Computed values

r2SCAN run on strontium lanthanum copper nitride (SrLaCuN2) in #141 finished: net magnetization = 0.00 μ_B/atom
HSE06 run on GaHgTeI3 in #1 finished: calculated electronic band gap = 1.99 eV
r2SCAN run on strontium lanthanum tungsten nitride (Sr3LaWN5) in #14 finished: ρ_calc = 6.00 g/cm³, decomposition energy (negative if stable) = 40 meV atom⁻¹, cohesive energy = 5.34 eV per atom
r2SCAN run on titanium(IV) oxide-II, (120) surface plane finished: E_surf = 1.17 J/m^2 [experimental value: TiO2 (rutile, P42/mnm): mean surface energy 2.2 J/m² (calorimetry)]
r2SCAN run on strontium disilicide in #62 finished: formation energy per atom = -0.39 eV per atom [experimental value: SrSi2 (I41/amd): formation enthalpy -0.4177 eV/atom (298 K, Knudsen effusion mass spectrometry and weight loss)]
r2SCAN+rVV10 run on In2Se2S in #9, (100) surface plane (remark: may be polar) finished: E_surf = 0.55 J/m^2
r2SCAN+rVV10 run on titanium tantalum oxide (TiTa2O7) in #15 finished: V/N = 11.3 Å³ per atom
r2SCAN run on palladium hafnium oxide (PdHfO2) in #166 finished: formation energy per atom = -2.28 eV per atom
r2SCAN run on La4O5 in P-3m1 finished: V/N = 18.6 Å³ per atom
HSE06 run on niobium vanadium telluride (NbV7Te8) in #12 finished: calculated band gap including spin-orbit coupling = 0.76 eV
r2SCAN run on calcium palladium zirconium oxide (Ca2PdZrO6) in #148 finished: ρ_calc = 5.07 g/cm³, decomposition energy (negative if stable) = 41 meV atom⁻¹, cohesive energy = 5.70 eV per atom
r2SCAN run on Zr7B8N3 in #166 finished: ρ_calc = 6.50 g/cm³, decomposition energy (negative if stable) = 5 meV atom⁻¹, cohesive energy = 7.12 eV per atom, N(EF) = 0.13 per eV per atom